Simulation summary

When MgCN2 (R-3m) (-1.5% biaxial strain in the (11-20) plane) is calculated with SCAN+rVV10, the calculated minimum direct band gap is 4.900 eV.

We ran HSE03 on Hf2CSe MAX phase (biaxially strained by +2.4% in the (0001) plane) and found that its density of states within about 0.2 eV of the Fermi energy is 0.147 states/eV per atom.

We ran BEEF-vdW on Mn2Fe2Ni3 (R3m, rhombohedral) (under 10 GPa) and found that its calculated electronic band gap is 0.00 eV.

When InGaSbAs (Cm) (at 1.5 GPa) is calculated with GGA-PBEsol, the average volume per atom is 27.7 Å3/atom.

When WRu3CoSi5 (P4mm, tetragonal) (biaxially strained by -1.2% in the (001) plane) is calculated with PET-OMat-S (machine-learned potential), the energy difference ΔE with respect to the unstrained lattice is 4.704 meV atom⁻¹ and the half-trace of the in-plane stress tensor (compression negative) is -5.040 GPa.

When Ba3Be3As2PH3 (R3, rhombohedral) (biaxially strained by +1.6% in the (10-10) plane) is calculated with GGA-PBEsol, the energy difference ΔE with respect to the unstrained lattice is 3.196 meV atom⁻¹ and the half-trace of the in-plane stress tensor (compression negative) is 1.991 GPa.

We ran HSE06+D3 on C4H8N2O4 (C2/m, monoclinic) and found that its calculated minimum direct band gap is 4.582 eV.

When CdAs2S4 (R-3m, rhombohedral) is calculated with HSE06+D3 (remark: doubtful), the hole conductivity effective mass (directional harmonic mean) is 0.785 m_0.

When alpha-cobalt metal (P6_3/mmc, hexagonal) (-2.4% [1-100] uniaxial strain) is calculated with MEAM (force field), the average volume per atom is 10.9 Å3/atom. In experiments on unstrained Co (P63/mmc), the volume is 11.07 Å³/atom (diffraction).

We ran evGW@r2SCAN on zinc(II) iodide (R-3m, rhombohedral) and found that its calculated minimum direct band gap is 3.845 eV. In the lab, ZnI2 (I41/acd) shows a band gap of 4.75 eV.

When manganous sulfate (C2/c, monoclinic) is calculated with WC (remark: not the ground state), the calculated electronic band gap is 1.52 eV.

We ran MACE-MPA-0 (machine-learned potential) on CoCu4Sn7 (Cmm2) and found that its G_VRH is 12.50 GPa, its isotropic Young's modulus in the Voigt–Reuss–Hill (VRH) scheme is 35.11 GPa, its ν (Hill average) is 0.404, its longitudinal sound speed in the polycrystalline material is 3.151 km/s, its isotropic aggregate VS is 1.263 km/s and its Debye temperature (elastic) is 156.4 K.

We ran GGA-PBEsol on Pb3MgSe4 (R-3m, rhombohedral) (+0.75% [1-100] uniaxial strain) and found that its average volume per atom is 26.5 Å3/atom.

We ran PET-OMat-S (machine-learned potential) on Fe2MnNi4 (Imm2, orthorhombic) and found that its formation energy per atom is -0.02 eV/atom.

We ran r2SCAN+D3(BJ) on C4H4FN3O (P2_1/c, monoclinic) (under 6 GPa) and found that its electron effective mass is 2.72 m_0.

We ran r²SCAN on BaAgAsS4 (I-4, tetragonal) (remark: doubtful) and found that its electron effective mass is 0.67 m_0.

We ran mBEEF on CrTl (Fd-3m, cubic) and found that its total magnetic moment per atom is 0.00 μB/atom.

We ran GGA-PBEsol on HfTiAu2 (C2/m, monoclinic) (+2.4% [100] uniaxial strain) and found that its density of states within about 0.2 eV of the Fermi energy is 0.761 states/eV per atom, its spin polarization ratio near the Fermi energy is 21.35 %, its maximum site-projected spin moment is 0.905 μ_B, its energy difference ΔE with respect to the unstrained lattice is 2.026 meV atom⁻¹ and its uniaxial normal stress (compression negative) is 1.629 GPa.

When Ta2SnO6 (C2/c) is calculated with r²SCAN, the calculated minimum direct band gap is 2.467 eV.

When V2Co (I4/mcm, tetragonal) is calculated with SevenNet-0 (machine-learned potential), the elastic stiffness coefficient c44 is 57.42 GPa, the ν (Hill average) is 0.400, the longitudinal sound speed in the polycrystalline material is 6.116 km/s, the isotropic aggregate VS is 2.500 km/s and the Debye temperature (elastic) is 361.2 K.

We ran GGA-PBEsol on Ba2ScBiZr2O9 (Cmmm, orthorhombic) and found that its formation energy per atom is -2.99 eV/atom.

We ran r²SCAN on AgZrNO (P4/mmm, tetragonal) (under 2.5 GPa) and found that its average volume per atom is 12.2 Å3/atom.

When Ba2Cu4Sn3Bi (P-4m2, tetragonal) (biaxially strained by -2% in the (100) plane) is calculated with GGA-PBEsol (remark: doubtful), the density of states within about 0.2 eV of the Fermi energy is 0.531 states/eV per atom.

We ran PET-OMat-S (machine-learned potential) on PbSi5Ge6 (P3m1, trigonal) and found that its average volume per atom is 23.5 Å3/atom.

We ran HSE on ScTiGeN (P-3m1) and found that its formation energy per atom is -1.30 eV/atom.

When calcium metatantalate (P4/mmm, tetragonal) is calculated with HSE, the calculated electronic band gap is 3.53 eV. Experimentally, CaTa2O6 (phase not stated) has a band gap of 4.0 eV.

When MnFe2Pb3 (Cmmm, orthorhombic) is calculated with PET-OMat-S (machine-learned potential), the average volume per atom is 21.7 Å3/atom.

We ran MACE-MPA-0 (machine-learned potential) on Zr2AlO (P6_3/mmc, hexagonal) (remark: doubtful: it relaxed to a cell whose proportions differ from the given one's by over 8%) and found that its elastic stiffness coefficient c44 is 89.34 GPa, its ν (Hill average) is 0.311, its longitudinal sound speed in the polycrystalline material is 6.243 km/s, its isotropic aggregate VS is 3.267 km/s and its Debye temperature (elastic) is 427.4 K.

We ran HSE06+D3(BJ) on C4H6 (C2/m, monoclinic) and found that its calculated minimum direct band gap is 6.291 eV.

We ran r2SCAN0 on Sr3Lu2O5Te (P4/mmm, tetragonal) and found that its calculated electronic band gap is 4.10 eV.

We ran MACE-MPA-0 (machine-learned potential) on Lu2GeO2 (I4/mmm, tetragonal) and found that its G_VRH is 27.91 GPa, its isotropic Young's modulus in the Voigt–Reuss–Hill (VRH) scheme is 73.77 GPa, its elastic stiffness coefficient c11 is 164.9 GPa, its elastic stiffness coefficient c12 is 62.65 GPa, its elastic stiffness coefficient c13 is 13.64 GPa and its elastic stiffness coefficient c33 is 128.1 GPa.

When MnFe2Zn (P4/mmm, tetragonal) is calculated with optB86b-vdW, the total magnetic moment per atom is 0.18 μB/atom.